Relaxed structures from a DFT study of Cd on Ca's site in CaF2 (Fm-3m)

They can include metastable forms and reference structures, such as a clean host or a free molecule. Learned potentials proposed many of the starting structures, and made any amorphous part.

A periodic cell (Ca38CdF78, charge -3, atomic moments summing to 0.3 μB), relaxed in r2SCAN:
117
Lattice="-8.1575 5.4383 8.1575 -8.1575 -8.1575 5.4383 8.1575 5.4383 8.1575" pbc="T T T"
F -2.337 -2.339 2.328
Ca -2.686 -0.085 2.678
F -4.094 -4.086 4.086
F -4.124 -1.32 4.119
F -4.061 1.341 4.052
F 1.381 1.371 4.131
F -1.256 -1.292 4.216
F -1.358 1.357 4.156
Ca -5.453 -5.488 5.438
Ca -2.712 -2.693 5.36
Ca -5.45 0.051 5.45
Ca 0.024 0.046 5.483
Ca -2.769 2.717 5.45
Ca 2.735 2.725 5.457
F -5.821 3.084 5.822
F -6.801 -4.108 6.791
F -4.066 -4.072 6.782
F -6.785 -1.448 6.773
F -4.08 -1.37 6.796
F -1.384 -1.332 6.816
F -4.026 1.303 6.822
F -1.35 1.376 6.849
F 1.384 1.381 6.846
F -1.327 4.068 6.803
F 1.319 4.079 6.795
F 3.947 4.129 6.8
F -6.708 -6.784 6.886
F -6.846 1.166 6.878
F -3.927 4.154 6.876
Ca -8.161 -5.507 8.142
Ca -5.435 -2.751 8.131
Ca -5.454 2.708 8.084
Cd -8.155 4.787 8.145
Ca -8.161 -0.118 8.155
Ca -2.718 -0.011 8.175
Ca 0.001 2.719 8.182
F -9.484 1.155 9.435
F 3.922 4.162 9.436
F -9.52 -4.121 9.512
F -6.796 -4.108 9.511
F -4.096 -4.085 9.497
F -9.538 -1.46 9.527
F -6.786 -1.454 9.515
F -4.094 -1.366 9.501
F -1.367 -1.338 9.5
F -6.837 1.206 9.509
F -4.082 1.364 9.51
F -1.368 1.366 9.538
F 1.347 1.366 9.536
F -3.945 4.12 9.523
F -1.321 4.083 9.528
F 1.322 4.088 9.521
F -6.4 3.682 9.906
Ca -8.233 2.704 10.835
Ca -8.17 -2.762 10.863
Ca -2.724 -2.73 10.879
Ca -10.882 0.016 10.866
Ca -5.455 0.013 10.852
Ca 0.003 -0.036 10.913
Ca -2.725 2.724 10.874
Ca 2.766 2.738 10.866
Ca -5.422 5.422 10.888
Ca 0 5.437 10.877
F -12.174 -1.351 12.248
F -9.484 -1.367 12.226
F -6.828 -1.341 12.205
F -4.127 -1.337 12.217
F -1.448 -1.32 12.169
F -6.801 1.376 12.217
F -4.083 1.361 12.226
F -1.366 1.377 12.24
F 1.361 1.415 12.239
F -1.354 4.092 12.236
F 1.357 4.09 12.227
F -1.348 6.809 12.227
F 1.339 6.753 12.19
F -9.502 1.306 12.252
F -4.044 4.075 12.256
F -4.056 6.804 12.253
F -6.776 4.133 12.363
Ca -10.829 -2.684 13.613
Ca -5.49 -2.674 13.575
Ca -8.148 0.016 13.582
Ca -2.71 -0.043 13.604
Ca -5.442 2.727 13.576
Ca 0.008 2.699 13.579
Ca -2.703 5.457 13.616
Ca 0.074 8.146 13.621
F -1.767 9.107 14.55
F -4.158 -1.335 14.946
F -9.524 1.379 14.887
F -6.793 1.372 14.899
F -4.084 1.368 14.941
F -1.344 1.38 14.943
F -1.373 4.013 14.932
F -12.184 -1.34 14.971
F -9.488 -1.333 14.966
F -6.83 -1.336 14.951
F -6.79 4.091 14.978
F -4.081 4.08 14.962
F -1.321 6.651 14.955
F -4.074 6.794 14.971
F -1.518 -1.226 15.104
Ca -10.857 0.021 16.314
Ca -2.718 2.692 16.301
Ca -8.187 2.751 16.27
Ca -5.447 5.417 16.338
Ca -5.45 0.015 16.358
Ca -2.705 8.144 16.388
F -9.536 1.418 17.539
F -6.887 1.426 17.515
F -4.046 1.377 17.635
F -6.818 4.084 17.638
F -4.088 4.05 17.676
F -4.135 6.745 17.661
Ca -5.481 2.626 19.076
F -6.651 4.226 20.255

A periodic cell (Ca19CdF40), relaxed in HSE06:
60
Lattice="-2.7192 5.4383 8.1575 8.1575 5.4383 2.7192 -8.1575 5.4383 -2.7192" pbc="T T T"
F -4.079 4.079 -1.358
F -6.796 6.798 -1.359
F -4.078 6.8 -1.358
Cd 0.002 0 0
Ca -2.718 2.719 0.001
Ca -5.437 5.439 0
Ca 0.001 5.439 0
Ca -2.717 8.159 0.001
F -4.077 4.079 1.361
F -1.359 4.08 1.361
F 1.362 4.08 1.361
F 4.08 4.079 1.36
F -6.796 6.799 1.358
F -4.077 6.798 1.361
F -1.359 6.799 1.361
F 1.361 6.799 1.361
F -4.077 9.517 1.361
F -1.359 9.518 1.36
F 1.361 9.517 1.361
Ca 0.002 2.719 2.719
Ca -2.719 5.439 2.722
Ca 2.722 5.439 2.721
Ca -5.438 8.158 2.719
Ca 0.001 8.159 2.719
Ca -2.718 10.877 2.72
F -1.358 4.079 4.08
F 1.361 4.081 4.079
F -4.079 6.8 4.08
F -1.358 6.799 4.08
F 1.361 6.799 4.079
F 4.081 6.799 4.081
F 6.799 6.8 4.08
F -9.515 9.518 4.079
F -6.798 9.517 4.078
F -4.079 9.518 4.08
F -1.36 9.517 4.079
F 1.361 9.517 4.078
F -4.079 12.238 4.081
F -1.359 12.237 4.078
Ca 0 5.439 5.439
Ca -2.719 8.158 5.44
Ca 2.72 8.158 5.439
Ca -5.439 10.877 5.439
Ca 0.002 10.878 5.437
Ca -2.718 13.598 5.44
F -4.078 6.798 6.799
F -1.358 6.8 6.798
F 1.359 6.8 6.798
F -4.079 9.518 6.799
F -1.358 9.518 6.798
F 1.36 9.518 6.798
F 4.079 9.517 6.8
F -4.079 12.237 6.798
F -1.358 12.237 6.798
F 1.36 12.237 6.798
Ca 0 8.158 8.158
Ca 2.72 10.877 8.159
Ca 0 13.597 8.158
F 4.079 9.516 9.517
F 1.361 12.238 9.517

A periodic cell (Ca19CdF40, charge -1, net moment 1 μB), relaxed in HSE06:
60
Lattice="-2.7192 5.4383 8.1575 8.1575 5.4383 2.7192 -8.1575 5.4383 -2.7192" pbc="T T T"
Cd -8.156 5.44 -2.716
F -6.684 6.906 -1.234
Ca -2.724 2.716 -0.004
Ca -5.438 5.438 0.008
Ca -0.002 5.436 0.005
Ca -2.724 8.158 -0.005
F -4.086 4.075 1.344
F -1.368 4.097 1.339
F -4.085 6.801 1.346
F -1.367 6.772 1.339
F 1.333 4.098 1.372
F 4.031 4.086 1.375
F -6.802 6.791 1.415
F 1.334 6.773 1.371
F 4.034 6.787 1.375
F -4.133 9.522 1.36
F -1.489 9.401 1.486
F 1.479 9.404 1.49
Ca -0.011 2.715 2.727
Ca -2.719 5.437 2.696
Ca 2.691 5.437 2.723
Ca -5.439 8.157 2.724
Ca -0.009 8.158 2.727
Ca -2.724 10.875 2.726
F -1.373 4.087 4.038
F -4.076 6.791 4.034
F -1.372 6.79 4.04
F -9.394 9.403 3.966
F 1.337 4.073 4.09
F 1.339 6.798 4.09
F 4.027 6.793 4.08
F -6.749 9.522 4.087
F -4.06 9.512 4.078
F -1.348 9.525 4.129
F 1.355 9.521 4.134
F -4.062 12.238 4.078
F -1.349 12.227 4.128
F 6.671 6.907 4.202
Ca 0.001 5.437 5.443
Ca -2.711 8.155 5.44
Ca 2.717 8.156 5.443
Ca -5.413 10.874 5.444
Ca -2.712 13.597 5.44
Ca -0.003 10.875 5.469
F -4.196 6.907 6.68
F -1.243 6.902 6.689
F 4.081 9.521 6.75
F 1.407 6.792 6.807
F -6.754 9.525 6.791
F -4.054 9.537 6.795
F -1.352 9.536 6.83
F 1.365 9.514 6.821
F -6.756 12.225 6.79
F -4.055 12.212 6.795
F -1.354 12.211 6.828
F 1.364 12.238 6.821
Ca 0.002 8.153 8.17
Ca 2.718 10.875 8.159
Ca 0.002 13.596 8.171
F 3.957 9.402 9.395

A periodic cell (Ca19CdF40, charge -2), relaxed in HSE06:
60
Lattice="-2.7192 5.4383 8.1575 8.1575 5.4383 2.7192 -8.1575 5.4383 -2.7192" pbc="T T T"
F -6.511 7.064 -1.057
Cd 0.02 0.054 0.022
Ca -2.722 2.72 -0.012
Ca -5.423 5.441 0.018
Ca 0.007 5.449 0.005
Ca -2.718 8.169 -0.014
F -4.085 4.072 1.33
F -1.368 4.135 1.306
F -4.082 6.808 1.325
F -1.37 6.767 1.305
F 1.306 4.135 1.379
F 4.002 4.102 1.39
F 1.307 6.764 1.382
F 3.991 6.784 1.397
F -4.172 9.533 1.357
F -6.799 6.78 1.481
F -1.6 9.306 1.595
F 1.606 9.297 1.622
Ca -0.012 2.721 2.735
Ca -2.709 5.442 2.663
Ca 2.662 5.441 2.721
Ca -5.432 8.158 2.725
Ca -0.013 8.168 2.733
Ca -2.722 10.879 2.732
F -9.267 9.308 3.855
F -1.378 4.102 3.998
F -4.065 6.782 3.978
F -1.385 6.782 3.986
F 1.328 4.072 4.098
F 1.322 6.808 4.096
F 3.972 6.78 4.077
F -6.693 9.533 4.093
F -4.035 9.511 4.071
F -4.029 12.247 4.073
F -1.329 9.54 4.172
F 1.357 9.533 4.188
F -1.322 12.222 4.183
F 6.519 7.053 4.353
Ca 0.016 5.441 5.438
Ca -2.695 8.158 5.435
Ca 2.725 8.158 5.444
Ca -5.368 10.88 5.447
Ca -2.693 13.608 5.438
Ca 0.003 10.88 5.509
F -4.328 7.04 6.533
F -1.071 7.051 6.536
F 4.093 9.533 6.708
F 1.477 6.781 6.812
F -6.701 9.541 6.779
F 1.381 9.511 6.844
F -4.013 9.569 6.787
F -6.689 12.221 6.773
F -4.012 12.206 6.785
F -1.338 9.572 6.863
F -1.335 12.206 6.863
F 1.378 12.246 6.85
Ca 0.017 8.159 8.181
Ca 2.72 10.879 8.157
Ca 0.014 13.607 8.183
F 3.865 9.316 9.287

A periodic cell (Ca19CdF40, charge -3, net moment 1 μB), relaxed in HSE06:
60
Lattice="-2.7192 5.4383 8.1575 8.1575 5.4383 2.7192 -8.1575 5.4383 -2.7192" pbc="T T T"
F -4.092 4.072 -1.302
F -6.663 6.964 -1.11
Ca -2.697 2.618 -0.075
Ca -5.483 5.409 -0.003
Ca -2.735 8.154 -0.01
Ca -0.014 5.459 0.097
F -4.123 3.99 1.329
F -4.117 6.754 1.312
F -1.422 6.762 1.34
F 3.971 4.016 1.4
F -1.386 4.068 1.358
F 1.27 6.794 1.433
F -4.153 9.453 1.395
F 1.282 4.116 1.475
F -6.812 6.724 1.495
F 3.878 6.692 1.469
F -1.472 9.385 1.467
F 1.389 9.43 1.481
Ca -2.758 5.328 2.652
Ca -2.705 10.857 2.685
Ca -0.005 2.695 2.811
Ca 2.662 5.355 2.782
Ca -5.465 8.077 2.829
Ca -0.048 8.154 2.78
F -4.074 6.612 3.915
F -1.484 6.695 3.941
F -9.4 9.311 3.951
F -4.026 9.484 4.044
F -1.377 4.056 4.055
F 1.359 6.715 4.073
F 4.015 6.734 4.122
F -6.772 9.476 4.133
F 1.35 9.49 4.144
F -1.398 9.562 4.105
F -4.013 12.156 4.103
F 1.321 4.027 4.195
F -1.317 12.186 4.211
F 6.666 6.953 4.339
Ca -2.696 8.162 5.417
Ca -0.06 5.515 5.515
Ca 2.661 8.088 5.485
Ca -5.378 10.743 5.506
Ca -0.022 10.764 5.549
Ca -2.717 13.546 5.455
F -5.012 7.728 5.839
F -0.337 7.795 5.801
F 4.098 9.406 6.72
F -6.746 12.171 6.801
F -4.064 12.174 6.822
F 1.271 12.173 6.846
F 1.544 6.653 6.9
F 1.438 9.517 6.898
F -3.964 9.597 6.907
F -1.383 12.182 6.891
F -1.404 9.602 6.989
Cd -2.735 5.974 7.625
Ca -0.01 8.066 8.098
Ca 2.728 10.94 8.242
Ca -0.027 13.596 8.216
F 3.908 9.285 9.327

A periodic cell (Ca19CdF40, charge -4), relaxed in HSE06:
60
Lattice="-2.7192 5.4383 8.1575 8.1575 5.4383 2.7192 -8.1575 5.4383 -2.7192" pbc="T T T"
F -6.692 6.845 -1.254
Ca -2.672 2.704 -0.029
Ca -5.426 5.437 -0.023
Ca -2.72 8.261 0.12
F -1.374 6.702 1.159
F -4.022 4.097 1.271
F -1.357 4.133 1.308
F -4.172 6.809 1.319
F 4.019 6.878 1.343
F -4.242 9.648 1.314
F 1.321 4.018 1.392
F 3.95 4.197 1.414
F -6.757 6.875 1.388
F 1.209 6.659 1.451
F 1.801 9.08 1.798
F -2.425 8.461 2.462
Ca -2.735 5.555 2.634
Ca -2.589 10.778 2.631
Ca 2.644 5.548 2.72
Ca -0.106 8.164 2.697
Ca -5.417 8.251 2.728
Ca -0.022 2.714 2.798
F -8.397 8.454 2.984
F -1.528 4.097 3.902
F 1.332 4.216 4.034
F -1.308 6.673 4.041
F 4.019 6.841 4.04
F -3.996 12.35 4.012
F -4.067 6.882 4.062
F -6.592 9.651 4.14
F -4.005 9.655 4.135
F -1.359 12.109 4.124
F 1.329 6.912 4.152
F 6.627 7.053 4.282
F -1.146 9.539 4.268
F 1.467 9.692 4.267
Ca -2.648 8.151 5.373
Ca 2.743 8.214 5.444
Ca -5.315 10.984 5.449
Ca -0.088 5.336 5.534
Ca 0.068 10.991 5.535
Ca -2.564 13.591 5.47
F -1.133 7.055 6.605
F 4.012 9.704 6.606
F -4.135 6.841 6.703
F -3.867 12.079 6.712
F -3.991 9.45 6.781
F -6.623 9.631 6.756
F -6.689 12.314 6.83
F 1.472 6.844 6.851
F 1.35 9.537 6.892
F -1.313 9.57 6.864
F 1.504 12.243 6.854
F -1.293 12.137 7.006
Ca 0.048 13.694 8.049
Ca 0.004 8.145 8.198
Ca -2.692 10.803 8.165
Ca 2.759 10.871 8.192
Cd -2.706 15.554 8.15
F 3.658 9.041 9.055

A periodic cell (Ca19CdF40, charge +1, net moment 1 μB), relaxed in HSE06:
60
Lattice="-2.7192 5.4383 8.1575 8.1575 5.4383 2.7192 -8.1575 5.4383 -2.7192" pbc="T T T"
F -6.797 6.794 -1.373
F -4.106 6.779 -1.364
F -4.114 4.075 -1.346
Ca -2.731 2.733 -0.002
Ca -5.465 5.425 0.003
Ca -2.775 8.077 -0.016
F 1.361 4.059 1.266
F 1.418 6.739 1.331
F -1.321 6.81 1.334
F -4.023 9.547 1.337
F 1.286 9.489 1.339
F -4.096 4.101 1.402
F -1.362 4.064 1.353
F -6.792 6.804 1.35
F -4.081 6.792 1.358
F -1.394 9.476 1.852
Ca -0.003 2.712 2.699
Ca -2.708 5.44 2.729
Ca 2.756 5.393 2.683
Ca 0.163 7.979 2.717
Ca -5.412 8.177 2.705
Ca -2.875 11.053 2.731
F -1.368 9.508 3.779
F 1.382 4.058 4.032
F -1.349 4.071 4.074
F 1.418 6.74 4.092
F 6.783 6.729 4.055
F -4.077 6.806 4.07
F -1.326 6.821 4.077
F 4.043 6.86 4.066
F -9.495 9.544 4.071
F -6.775 9.522 4.064
F 1.312 9.491 4.083
F -4.047 9.562 4.078
F -1.388 12.218 4.09
F -4.126 12.307 4.106
Ca 0.021 5.423 5.43
Ca -2.777 8.11 5.431
Ca -5.462 10.879 5.443
Ca 2.696 8.206 5.47
Ca 0.061 10.958 5.452
Ca -2.71 13.619 5.487
F -1.368 9.535 6.571
F -4.068 6.793 6.79
F -1.36 6.822 6.779
F 1.347 6.811 6.791
F -4.098 9.502 6.789
F 1.354 9.561 6.804
F -4.092 12.235 6.785
F -1.344 12.254 6.801
F 1.386 12.264 6.799
F 4.09 9.544 6.906
Cd -2.643 5.506 8.138
Ca 0.005 8.161 8.115
Ca -2.721 10.858 8.105
Ca 0.016 13.606 8.146
Ca 2.722 10.887 8.189
F 1.384 9.481 9.494
F 1.38 12.232 9.516
F 4.11 9.522 9.803

A periodic cell (Ca19CdF40, charge -4, net moment 2 μB), relaxed in HSE06:
60
Lattice="-2.7192 5.4383 8.1575 8.1575 5.4383 2.7192 -8.1575 5.4383 -2.7192" pbc="T T T"
F -4.18 6.884 -1.334
F -6.742 6.941 -1.209
Ca -2.695 2.764 -0.009
Ca -5.496 5.485 -0.019
F -1.974 6.295 0.048
Ca -2.908 8.314 -0.011
F -4.049 4.226 1.336
F -4.288 6.919 1.315
F -4.164 9.739 1.33
F -1.363 4.065 1.368
F 1.382 4.068 1.383
F 4.007 4.276 1.389
F -6.866 6.931 1.467
F 0.054 6.286 2
F 2.112 8.127 2.118
F -2.091 8.159 2.092
Ca -2.522 5.795 2.494
Ca 2.512 5.789 2.552
Ca -2.672 10.916 2.644
Ca 0.01 2.771 2.721
Ca -5.412 8.325 2.725
Ca 0.014 8.308 2.939
F -1.35 4.278 3.995
F -3.958 6.94 3.978
F 3.997 6.933 3.987
F -1.358 12.315 3.956
F 1.36 4.224 4.076
F -6.54 6.91 4.13
F 6.678 6.936 4.116
F -6.658 9.732 4.119
F -4.026 9.666 4.096
F -1.313 6.882 4.218
F -1.318 9.713 4.176
F 1.352 9.733 4.191
F 1.336 6.914 4.318
Ca -2.68 13.747 5.227
Ca 2.746 8.321 5.441
Ca 0.007 5.481 5.534
Ca -2.686 8.206 5.451
Ca -5.182 11.229 5.613
Ca -0.143 11.226 5.672
F -4.784 13.626 6.04
F -0.579 13.587 6.075
F -2.76 11.74 6.168
F 4.153 6.919 6.569
F -4.088 6.935 6.658
F 4.144 9.74 6.683
F -1.189 6.943 6.77
F -4.065 9.501 6.783
F -1.317 9.508 6.793
F -6.687 9.713 6.787
F 1.378 9.657 6.828
F 1.492 6.933 6.901
F -0.696 11.726 8.11
Ca 0.021 8.209 8.177
Ca -2.7 10.747 8.16
Ca 2.827 10.91 8.186
Ca 0.241 13.748 8.174
Cd -2.686 15.497 8.166
F 1.514 12.313 9.493

A periodic cell (Ca19CdF40), relaxed in DD-RSH-CAM:
60
Lattice="-2.7192 5.4383 8.1575 8.1575 5.4383 2.7192 -8.1575 5.4383 -2.7192" pbc="T T T"
F -4.079 4.079 -1.358
F -6.808 6.788 -1.371
F -4.08 6.799 -1.358
Cd 0.001 0.001 0.002
Ca -2.714 2.717 0.001
Ca -5.441 5.439 -0.003
Ca 0.001 5.439 0.001
Ca -2.714 8.161 0
F -1.347 9.529 1.349
F 1.349 9.529 1.348
F -4.078 4.079 1.359
F -1.359 4.078 1.361
F 1.361 4.077 1.36
F 4.082 4.079 1.36
F -6.797 6.799 1.358
F -4.078 6.799 1.359
F -1.358 6.802 1.361
F 1.361 6.801 1.359
F 4.082 6.8 1.36
F -4.075 9.518 1.36
Ca 0 2.717 2.716
Ca -2.717 5.439 2.719
Ca 2.719 5.439 2.719
Ca -5.437 8.158 2.721
Ca 0.001 8.161 2.716
Ca -2.714 10.878 2.716
F -1.358 4.078 4.082
F 1.359 4.079 4.08
F -4.077 6.798 4.082
F -1.358 6.799 4.081
F 1.36 6.799 4.079
F 4.082 6.798 4.079
F 6.81 6.788 4.068
F -9.529 9.53 4.091
F -6.8 9.518 4.08
F -4.077 9.518 4.08
F -1.359 9.517 4.077
F 1.36 9.518 4.077
F -4.076 12.237 4.079
F -1.359 12.238 4.078
Ca -0.003 5.44 5.442
Ca -2.718 8.155 5.442
Ca 2.72 8.158 5.44
Ca -5.437 10.878 5.439
Ca 0.001 10.877 5.44
Ca -2.72 13.599 5.442
F -4.066 6.787 6.81
F -1.371 6.787 6.81
F 1.358 6.798 6.799
F -4.078 9.515 6.798
F -1.36 9.516 6.798
F 1.361 9.518 6.8
F 4.08 9.519 6.801
F -4.078 12.239 6.799
F -1.359 12.24 6.798
F 1.36 12.237 6.799
Ca -0.002 8.155 8.158
Ca 2.723 10.877 8.162
Ca -0.002 13.6 8.158
F 4.091 9.529 9.529

A periodic cell (Ca19CdF40, charge -1, net moment 1 μB), relaxed in DD-RSH-CAM:
60
Lattice="-2.7192 5.4383 8.1575 8.1575 5.4383 2.7192 -8.1575 5.4383 -2.7192" pbc="T T T"
Cd -8.157 5.439 -2.715
F -6.671 6.918 -1.221
Ca -2.724 2.717 -0.003
Ca -5.436 5.435 0.008
Ca 0 5.436 0.004
Ca -2.724 8.156 -0.003
F -4.086 4.076 1.345
F -1.369 4.104 1.338
F -4.086 6.798 1.345
F -1.369 6.767 1.339
F 1.332 4.104 1.374
F 4.028 4.085 1.378
F -6.8 6.79 1.417
F 1.333 6.769 1.373
F 4.029 6.789 1.377
F -4.137 9.522 1.363
F -1.5 9.389 1.498
F 1.489 9.391 1.501
Ca -0.01 2.719 2.728
Ca -2.72 5.437 2.699
Ca 2.692 5.436 2.722
Ca -5.44 8.155 2.723
Ca -0.011 8.156 2.728
Ca -2.723 10.876 2.726
F -1.374 4.086 4.035
F -4.079 6.791 4.029
F -1.373 6.79 4.036
F -9.382 9.392 3.953
F 1.339 4.075 4.09
F 1.339 6.798 4.09
F 4.022 6.792 4.081
F -6.744 9.522 4.086
F -4.062 9.514 4.077
F -1.349 9.525 4.135
F 1.356 9.52 4.139
F -4.062 12.236 4.077
F -1.348 12.227 4.132
F 6.661 6.92 4.213
Ca 0.002 5.436 5.438
Ca -2.713 8.156 5.439
Ca 2.719 8.157 5.442
Ca -5.414 10.877 5.444
Ca -2.713 13.593 5.439
Ca -0.001 10.876 5.47
F -4.209 6.919 6.667
F -1.227 6.916 6.676
F 4.079 9.521 6.747
F 1.41 6.792 6.804
F -6.749 9.523 6.789
F -4.054 9.542 6.793
F -1.351 9.54 6.827
F 1.365 9.513 6.821
F -6.752 12.227 6.791
F -4.055 12.207 6.795
F -1.352 12.207 6.828
F 1.365 12.238 6.821
Ca 0.003 8.158 8.172
Ca 2.714 10.875 8.159
Ca 0.003 13.593 8.171
F 3.946 9.391 9.383

A periodic cell (Ca19CdF40, charge -2), relaxed in DD-RSH-CAM:
60
Lattice="-2.7192 5.4383 8.1575 8.1575 5.4383 2.7192 -8.1575 5.4383 -2.7192" pbc="T T T"
F -6.499 7.077 -1.045
Cd 0.017 0.045 0.018
Ca -2.726 2.724 -0.013
Ca -5.426 5.441 0.022
Ca 0.006 5.449 0.005
Ca -2.723 8.166 -0.014
F -4.085 4.076 1.324
F -1.371 4.138 1.302
F -4.082 6.804 1.319
F -1.373 6.762 1.302
F 1.302 4.14 1.382
F 3.995 4.103 1.388
F 1.302 6.761 1.385
F 3.984 6.784 1.395
F -4.18 9.531 1.357
F -6.799 6.782 1.489
F -1.616 9.29 1.611
F 1.621 9.282 1.637
Ca -0.012 2.724 2.74
Ca -2.71 5.441 2.666
Ca 2.666 5.442 2.723
Ca -5.432 8.158 2.725
Ca -0.013 8.166 2.737
Ca -2.727 10.88 2.73
F -9.25 9.291 3.84
F -1.375 4.103 3.992
F -4.065 6.784 3.969
F -1.382 6.783 3.981
F 1.323 4.076 4.098
F 1.316 6.805 4.096
F 3.965 6.783 4.077
F -6.684 9.531 4.093
F -4.029 9.514 4.071
F -4.023 12.243 4.074
F -1.331 9.541 4.179
F 1.357 9.532 4.197
F -1.323 12.221 4.19
F 6.505 7.069 4.366
Ca 0.021 5.441 5.44
Ca -2.694 8.162 5.431
Ca 2.726 8.158 5.445
Ca -5.371 10.88 5.446
Ca -2.692 13.605 5.433
Ca 0.005 10.88 5.507
F -4.343 7.057 6.517
F -1.057 7.067 6.523
F 4.093 9.531 6.699
F 1.485 6.783 6.811
F -6.695 9.542 6.781
F 1.38 9.514 6.85
F -4.008 9.574 6.785
F -6.683 12.221 6.774
F -4.007 12.202 6.782
F -1.335 9.576 6.868
F -1.332 12.201 6.868
F 1.378 12.243 6.855
Ca 0.021 8.162 8.183
Ca 2.723 10.88 8.151
Ca 0.019 13.604 8.184
F 3.849 9.298 9.271

A periodic cell (Ca19CdF40, charge -3, net moment 1 μB), relaxed in DD-RSH-CAM:
60
Lattice="-2.7192 5.4383 8.1575 8.1575 5.4383 2.7192 -8.1575 5.4383 -2.7192" pbc="T T T"
F -4.073 4.075 -1.319
F -6.632 6.995 -1.07
Ca -2.712 2.64 -0.064
Ca -5.466 5.412 0.003
Ca -2.741 8.149 -0.02
Ca -0.016 5.455 0.083
F -4.129 4 1.315
F -1.397 4.09 1.337
F -4.112 6.759 1.3
F -1.423 6.758 1.321
F 3.949 4.023 1.4
F 1.261 6.79 1.43
F -4.162 9.457 1.391
F 1.261 4.135 1.488
F -6.801 6.727 1.505
F 3.866 6.714 1.461
F -1.502 9.345 1.515
F 1.423 9.405 1.513
Ca -2.756 5.341 2.645
Ca -2.717 10.855 2.692
Ca -0.005 2.716 2.817
Ca 2.658 5.371 2.776
Ca -5.463 8.084 2.816
Ca -0.044 8.142 2.782
F -4.099 6.607 3.891
F -1.491 6.718 3.922
F -9.366 9.283 3.912
F -1.378 4.07 4.038
F -4.024 9.472 4.047
F 1.346 6.726 4.076
F 3.992 6.732 4.125
F -6.748 9.471 4.139
F -1.386 9.568 4.122
F -4.003 12.147 4.1
F 1.323 4.038 4.195
F 1.344 9.489 4.157
F -1.3 12.193 4.227
F 6.615 7.01 4.404
Ca -2.683 8.177 5.417
Ca -2.712 13.537 5.435
Ca -0.046 5.505 5.496
Ca 2.674 8.091 5.478
Ca -5.374 10.762 5.498
Ca -0.015 10.79 5.548
F -0.394 7.737 5.848
F -4.938 7.66 5.898
F 4.113 9.395 6.684
F -6.738 12.175 6.788
F -4.052 12.167 6.813
F 1.552 6.661 6.882
F 1.433 9.51 6.883
F -3.954 9.606 6.877
F -1.378 12.185 6.897
F 1.282 12.181 6.855
F -1.373 9.622 6.99
Cd -2.784 5.894 7.711
Ca 0.001 8.083 8.103
Ca 2.706 10.93 8.229
Ca -0.024 13.592 8.209
F 3.862 9.232 9.259

A periodic cell (Ca19CdF40, charge -4), relaxed in DD-RSH-CAM:
60
Lattice="-2.7192 5.4383 8.1575 8.1575 5.4383 2.7192 -8.1575 5.4383 -2.7192" pbc="T T T"
F -6.659 6.881 -1.223
Ca -2.682 2.711 -0.025
Ca -5.427 5.428 -0.015
Ca -2.731 8.257 0.123
F -1.392 6.701 1.153
F -4.022 4.099 1.266
F -1.357 4.145 1.297
F -4.171 6.808 1.316
F 4.003 6.872 1.335
F -4.252 9.64 1.318
F 1.318 4.024 1.391
F 3.949 4.187 1.414
F -6.761 6.875 1.405
F 1.191 6.648 1.467
F 1.806 9.061 1.811
F -2.423 8.471 2.456
Ca -2.736 5.54 2.631
Ca -2.597 10.779 2.645
Ca 2.641 5.542 2.721
Ca -0.113 8.14 2.707
Ca -5.416 8.243 2.726
Ca -0.021 2.714 2.805
F -8.401 8.466 2.989
F -1.528 4.081 3.896
F 1.327 4.211 4.032
F -1.316 6.658 4.021
F 3.997 6.84 4.029
F -4.066 6.879 4.043
F -3.987 12.345 4.009
F -6.58 9.642 4.132
F -4 9.65 4.135
F -1.353 12.096 4.143
F 1.319 6.905 4.156
F 6.574 7.099 4.331
F -1.145 9.521 4.273
F 1.481 9.693 4.279
Ca -2.649 8.152 5.364
Ca 2.743 8.206 5.443
Ca -5.312 10.979 5.448
Ca -0.079 5.338 5.521
Ca 0.066 10.977 5.537
Ca -2.556 13.571 5.461
F -1.083 7.1 6.553
F 4 9.701 6.6
F -4.17 6.879 6.672
F -3.854 12.076 6.695
F -3.988 9.458 6.78
F -6.621 9.623 6.754
F -6.675 12.307 6.836
F 1.494 6.843 6.859
F 1.35 9.538 6.898
F -1.314 9.582 6.874
F 1.501 12.246 6.854
F -1.277 12.139 7.013
Ca 0.057 13.694 8.046
Ca 0.013 8.15 8.193
Ca -2.694 10.813 8.163
Ca 2.758 10.863 8.182
Cd -2.698 15.592 8.155
F 3.669 9.042 9.061

A periodic cell (Ca19CdF40, charge +1, net moment 1 μB), relaxed in DD-RSH-CAM:
60
Lattice="-2.7192 5.4383 8.1575 8.1575 5.4383 2.7192 -8.1575 5.4383 -2.7192" pbc="T T T"
F -6.8 6.792 -1.378
F -4.11 6.777 -1.368
F -4.118 4.072 -1.348
Ca -2.728 2.732 -0.003
Ca -5.465 5.42 0
Ca -2.784 8.068 -0.028
F 1.364 4.058 1.274
F 1.417 6.742 1.336
F -6.796 6.798 1.343
F -1.325 6.815 1.333
F -4.02 9.543 1.333
F 1.274 9.496 1.33
F -4.097 4.101 1.401
F -1.362 4.064 1.351
F -4.085 6.791 1.356
F -1.396 9.476 1.876
Ca -0.005 2.716 2.699
Ca -2.707 5.433 2.727
Ca 2.753 5.397 2.687
Ca 0.159 7.983 2.724
Ca -5.419 8.174 2.704
Ca -2.873 11.049 2.737
F -1.371 9.506 3.751
F 1.387 4.054 4.034
F 6.791 6.719 4.047
F -1.349 4.071 4.076
F 1.418 6.741 4.095
F -4.074 6.809 4.063
F -1.327 6.815 4.08
F 4.049 6.858 4.067
F -6.777 9.522 4.066
F 1.316 9.489 4.087
F -9.496 9.551 4.072
F -4.054 9.561 4.08
F -1.39 12.221 4.094
F -4.126 12.306 4.11
Ca 0.025 5.419 5.426
Ca -2.776 8.114 5.432
Ca -5.465 10.876 5.442
Ca 2.705 8.202 5.47
Ca 0.061 10.96 5.458
Ca -2.71 13.624 5.488
F -1.367 9.537 6.59
F -4.06 6.792 6.787
F -1.354 6.825 6.776
F 1.346 6.812 6.791
F -4.098 9.504 6.789
F 1.357 9.558 6.8
F -4.094 12.233 6.785
F -1.349 12.256 6.804
F 1.385 12.263 6.799
F 4.088 9.547 6.909
Cd -2.63 5.523 8.117
Ca 0.004 8.165 8.117
Ca -2.719 10.857 8.113
Ca 0.014 13.603 8.147
Ca 2.721 10.893 8.185
F 1.386 9.482 9.494
F 1.383 12.229 9.518
F 4.117 9.527 9.818
